First-principles data

With rVV10, we obtain for orthorhombic MoTa₃ (Immm) (P = 8 GPa) a mean density of states in a window of roughly ±0.2 eV centred on EF of 0.946 states/eV per atom and a Fermi velocity averaged over the Fermi surface of 4.720 10⁵ m/s.
Calculations on SnCl3Br (Pmn21) (at 3 GPa) with HSE06+D3 yield a mean atomic volume of 27.6 A^3/atom.
Calculations on monoclinic molybdenum diphosphide (C2/m) (biaxial ε∥ = +3%, (001) plane) with r2SCAN yield an a-axis length of 8.733 Å, a cell parameter along the b axis of 3.265 Å, a length of lattice vector c of 7.413 Å, a calculated density of 5.735 g/cm^3, an average nearest-neighbor distance of 2.424 Å and a shortest P–X distance (X in the first shell) of 2.236 Å. Experiment gives MoP2 (C2/m) c = 7.472 Å (X-ray diffraction, on the paper's own axes).
With PBEsol, we obtain for trigonal BaBiO₆V (P312) a ΔEf of -1.96 eV per atom.
With RS-DDH, we obtain for monoclinic BeBrCl₃Cu₂ (Cm) (biaxial ε∥ = -1.6%, (010) plane) a computed bandgap energy of 4.88 eV.
Calculations on tetragonal MgS₅Zn₄ (I4̄) (using the MgZn₄Se₅ cell parameters) with B3PW91 yield a computed lowest direct band-gap energy E_dir of 3.152 eV.
With SCAN+rVV10, we obtain for Ir2RhAl3 (Cmmm) (remark: doubtful: the average over energy may be far from the value at the Fermi level itself, and can even change the other way) a mean density of states in a window of roughly ±0.2 eV centred on EF of 0.267 states/eV per atom.
Calculations on orthorhombic RuV₃ (Immm) with MS-PBEl yield a ΔEf of -0.35 eV per atom.
Calculations on tetragonal Al₂AsGaP₂ (I4̄m2) (uniaxial [110] strain of +1.5%) with r2SCAN (remark: without LO-TO splitting) yield a highest-frequency Γ mode without LO–TO splitting of 445 1/cm.
With HSE06+D3(BJ), we obtain for HfMoS3Te (P3m1) a mean atomic volume of 19.7 A^3/atom.
Calculations on HgHf2Ti (P4/mmm) (on the lattice of MgHf2Ti) with PBEsol yield a wavenumber of the lowest-lying optical phonon at the Brillouin zone centre (negative if imaginary) of 56.16 1/cm.
With r2SCAN, we obtain for cubic Au₄BiCa₄Sb₃ (P4̄3m) a ΔEf of -0.89 eV per atom.
With HSE12s, we obtain for tetragonal Ir₂NiTa (P4/mmm) a mean density of states in a window of roughly ±0.2 eV centred on EF of 0.642 states/eV per atom and a Fermi velocity averaged over the Fermi surface of 3.461 10⁵ m/s.
Calculations on trigonal F₆SrZn₂ (P3̄1m) (uniaxial [11̄00] strain of +1%) with HSE06+BSE yield a lowest direct exciton binding energy of 1.748 eV, a lowest bright exciton energy of 5.945 eV and a refractive index at 589 nm including excitonic effects of 1.522.
Calculations on rhombohedral BiLu₂O₆P (R3m) with MACE-MPA-0+D3(BJ) (machine-learned potential) (remark: without LO-TO splitting) yield a highest-frequency Γ mode without LO–TO splitting of 763 1/cm.
With HSE06, we obtain for ScTiPd2 (P4/mmm) a mean density of states in a window of roughly ±0.2 eV centred on EF of 0.751 states/eV per atom and a Fermi velocity averaged over the Fermi surface of 4.338 10⁵ m/s.